At the HSEsol level, Fe3CoPd2Ni6 (space group No. 99) shows an electronic density of states near the Fermi level (within about 0.4 eV) of 0.273 states/eV per atom, an electron spin polarization in an energy window around EF of -23.60 % and a highest spin magnetic moment among all atomic sites of 3.562 Bohr magnetons.

At the r2SCAN level, Rb2PuO2Cl4 (space group C2/m) (+2.4% biaxial strain in the (001) plane) shows a mean atomic volume of 28 A^3/atom. Experimentally, unstrained Rb2PuO2Cl4 (C2/m) has a volume of 26.12 Å³/atom (100 K, diffraction).

According to r2SCAN, BaSrTiS4 (space group No. 11) has an E_f of -2.1 eV/atom.

At the LAK level, ZrSn2S4Se2 (space group No. 8) shows a computed direct gap Eg,dir of 1.714 eV.

At the PET-OMat-S (machine-learned potential) level, In2Ga2PSb3 (space group P-4m2) shows a mean atomic volume of 31 A^3/atom.

At the r2SCAN level, Ti8Co7Ir (space group No. 139) (external pressure of 4 GPa) shows a mean atomic volume of 13 A^3/atom.

According to r²SCAN+SOC, Rh5Pt (space group No. 189) (at the lattice parameters of Pd5Pt) has an electronic density of states near the Fermi level (within about 0.2 eV) of 1.897 states/eV per atom.

At the HSE06 level, VPd6In (space group P4/mmm) (at 10 GPa) shows a mean atomic volume of 14 A^3/atom.

At the PET-MAD-S 1.6+D3(BJ) (machine-learned potential) level, Hg4SSe2Te (space group Pmm2) (at 2 GPa) shows a mean atomic volume of 28 A^3/atom.

At the SevenNet-l3i5 (machine-learned potential) level, Ti3Pt (space group Pm-3m) shows an E_f of -0.6 eV/atom.

According to AM05, ZnV2O4 (space group I41/amd) (at 6 GPa) has an electronic density of states near the Fermi level (within about 0.4 eV) of 0.624 states/eV per atom and a highest spin magnetic moment among all atomic sites of 1.416 Bohr magnetons. In experiments on ZnV2O4 (I41/amd) at ambient pressure, the ordered moment is 0.65 μB (for V, 1.8 K, neutron powder diffraction).

At the GAM level, BaSrZrTaO6 (space group No. 131) (remark: doubtful: it includes the strain energy of another functional's geometry) shows an E_f of -2.6 eV/atom.

According to PBEsol, CoPt3 (space group No. 221) (uniaxially strained by -1% along [001]) has an orbital part of the moment on the most strongly magnetic element of 0.058 Bohr magnetons, an E_strained − E_unstrained of 0.986 meV atom⁻¹ and a uniaxial tensile stress (negative in compression) of -2.233 GPa.

According to PBEsol, ScGa2YN4 (space group No. 25) has a K0 of 148 GPa.

At the PBEsol level, Li6WO6 (space group No. 148) shows a mean atomic volume of 9 A^3/atom.

At the PET-OMat-S (machine-learned potential) level, LaTlSeTe (space group No. 187) shows a K0 of 31 GPa.